In the lab, Cu2AlGaTe4 (alloy, I-42d) shows a band gap of 1.42 eV (nanostructure). Within AM05, monoclinic Cu2AlGaTe4 [Pc] is found to have a calculated Eg of 0.62 eV.